Calculated properties

zinc-blende SiGe in F-43m (+2.4% uniaxial strain along [001]) was studied in DFT-HSE06, where its theoretical band gap equals 0.94 eV. In experiments on Si0.5Ge0.5 (alloy, amorphous), the optical gap is 1.45 eV (film, hydrogenated a-Si,Ge:H, about 50 at.% Ge, glow discharge, Tauc plot). Within HSE06+D3(BJ), BiSb3S4Te2 in Cm (-1% uniaxial strain along [010]) is found to have a theoretical band gap of 0.94 eV. Cu2LaMg in P63/mmc was studied in DFT (LDA), where its theoretical band gap equals 0.00 eV. WC-type MoP ((11-20)-plane biaxial strain: +1%) was studied in HISS, where its theoretical band gap equals 0.00 eV. In experiments on unstrained MoP (P-6m2), the band gap is 0 eV (a metal, no gap). Re2SSeTe2 in R3m was studied in DFT-HSE06, where its theoretical band gap equals 0.00 eV. IrKSe2 in R3m was studied in revPBE0, where its theoretical band gap equals 2.69 eV. Be5Se2Te3 in I-4m2 was studied in mBJ, where its theoretical band gap equals 2.71 eV. Within HLE17, TiGe3O8 in P2/m is found to have a theoretical band gap of 1.57 eV. Within rVV10, TaGaSeCl4 in C2 (-3% uniaxial strain along [100]) is found to have a theoretical band gap of 1.72 eV. Nb4N4S3O in P1 was studied in DFT-HSE06, where its theoretical band gap equals 0.00 eV. SbInSe2Te in Cm was studied in DFT (LDA) (remark: doubtful: the gap is so narrow that the bands may be crossed or inverted), where its theoretical band gap equals 0.04 eV. Mo3W5 in I-4m2 was studied in DFT-HSE06, where its theoretical band gap equals 0.00 eV. La3MgO in Pm-3m was studied in SCAN+rVV10, where its theoretical band gap equals 0.00 eV. Within GW (G0W0@r²SCAN), NbRb3SeTe3 in R3m ((0001)-plane biaxial strain: -2.4%) is found to have a theoretical band gap of 2.57 eV. Within DFT-HSE06, Cd4RbP2As in P4/mmm (constrained to the RbMg4P2As lattice) is found to have a theoretical band gap of 0.92 eV. Within HSEsol, Ge5S4Te in C2/m is found to have a theoretical band gap of 0.21 eV. Au3AgBa4As2P2 in Imm2 was studied in HISS, where its theoretical band gap equals 0.00 eV. Rh3Ti in R-3m was studied in MS-PBEl, where its theoretical band gap equals 0.00 eV. In the lab, Rh3Ti (Pm-3m) shows a band gap of 0 eV (a metal, no gap). Within DFT-HSE06, In4AlP4As in Imm2 (on the lattice of In4AlP4Sb) is found to have a theoretical band gap of 1.21 eV. AlScN2 in R-3m (P = 5 GPa) was studied in DFT-HSE06, where its theoretical band gap equals 1.82 eV. HfLaSr2O6 in C2/m was studied in HSEsol (remark: doubtful: a missing or small moment may come from starting with too little spin, or none), where its theoretical band gap equals 0.00 eV. AuNaSe2 in C2/m was studied in DFT-HSE06, where its theoretical band gap equals 0.00 eV. Within rSCAN, MgHfPtZn in F-43m (+1.5% biaxial strain in the (001) plane) is found to have a theoretical band gap of 0.00 eV. Al2BP3 in Imm2 ((001)-plane biaxial strain: +2.25%) was studied in DD-r²SCANH, where its theoretical band gap equals 1.61 eV.